Calculated properties

* K2O2 (dipotassium peroxide) (Cmce, #64): r2SCAN atomic volume 19 A^3/atom [observed: volume 19.10 Å³/atom (diffraction)]
* Hf-Au compound HfAu (P4/nmm, #129): B3LYP atomic volume 20 A^3/atom
* Sc5Pb3 (P63/mcm): HSE06 atomic volume 24 A^3/atom [observed: volume 23.90 Å³/atom (diffraction)]
* Y-Pb compound Y5Pb3 (P6_3/mcm, #193): r2SCAN0 atomic volume 29 A^3/atom
* PbFe12O19 (lead hexaferrite) (P6_3/mmc, #194): PBE atomic volume 11 A^3/atom [observed: volume 10.44 Å³/atom (diffraction)]
* silver gold telluride AgAuTe4 (P2/c, #13): r2SCAN+D3 atomic volume 28 A^3/atom [observed: volume 27.76 Å³/atom (diffraction)]
* CrCl2 (chromous chloride) (Pnnm, #58): r2SCANh atomic volume 23 A^3/atom [observed: volume 23.00 Å³/atom (diffraction)]
* rock-salt barium sulphide: B3LYP atomic volume 34 A^3/atom [observed: volume 32.58 Å³/atom (diffraction)]